Simulation summary

Crystal & Space group & System & experiment & Functional & Volume [Å³ per atom] \\
\hline
lithium aluminum disulfide & P$\bar{4}$m2 & - & - & hybrid DFT (HSE06) & 19 \\
SnSeTe & P-3m1 & - & - & optB88-vdW & 30 \\
zinc-blende gallium mononitride & F$\bar{4}$3m & - & GaN (P63mc): volume = 11.52 Å³/atom (diffraction) & DFT (LDA) & 11 \\
silicon(IV) oxide & Ibam & at 6 gigapascals & SiO2 (P3121) at ambient pressure: volume = 12.58 Å³/atom (diffraction) & PBEsol+D3(BJ) & 11 \\